In4AlP3Sb2 (R3m), (11-20) surface, 4.3 Å film
functional: DFT-r2SCAN
VBM depth below vacuum: 5.4 eV

trigonal CaBe2As2 (11-20) surface (P-3m1), 9.5 Å slab
functional: DFT (LDA)
VBM depth below vacuum: 4.2 eV

SnGeSe2 (P21/m), sheet, 2 layers
functional: PBE0@PBE
VBM depth below vacuum: 5.3 eV

monoclinic GeSiN2O (010) surface (Cc), 11.2 Å slab
functional: revPBE
VBM depth below vacuum: 6.5 eV

In2GaP3 (I-4m2), (100) surface, 4.0 Å film
functional: PBEsol+D3(BJ)
VBM depth below vacuum: 5.2 eV

monoclinic Al4P2AsSb (010) surface (Cm), 10.1 Å slab
functional: DFT-PBE
VBM depth below vacuum: 5.2 eV

rutile SnO2 (P42/mnm), (100) surface, 7.2 Å film
functional: DFT (LDA)
VBM depth below vacuum: 8.4 eV
experiment: SnO2 (rutile, P42/mnm): ionisation energy = 8.5 eV

trigonal GaAlP2 (11-20) surface (P3m1), 7.7 Å slab
functional: HSE06@PBE
VBM depth below vacuum: 6.1 eV

CdZnO2, (11-20) film, about 8 Å thick (on the ordered crystal's own axes)
functional: DFT (LDA)
VBM depth below vacuum: 6.1 eV

wurtzite AlP (11-20) surface (P63mc), 11.7 Å slab
functional: rSCAN
VBM depth below vacuum: 6.1 eV

monoclinic Sb2OTe2 (C2/m), 2D sheet, 1-layer-thick film
functional: HSEsol
VBM depth below vacuum: 5.1 eV

tetragonal NbAs (100) surface (I41md), 3.4 Å slab
functional: DFT-HSE06
VBM depth below vacuum: 4.9 eV

rhombohedral SnHfO3 (R-3), 2D sheet, 1-layer-thick film
functional: rev-vdW-DF2
VBM depth below vacuum: 5.7 eV

rhombohedral Al2PSb (11-20) surface (R3m), 4.1 Å slab
functional: DFT (LDA)
VBM depth below vacuum: 5.7 eV

chalcopyrite AgGaS2 (110) surface, 18.0 Å slab
functional: PBE+D3(BJ)
VBM depth below vacuum: 5.8 eV

rhombohedral GaAlO3 (11-20) surface (R-3), 9.9 Å slab
functional: DFT-PBE
VBM depth below vacuum: 7.0 eV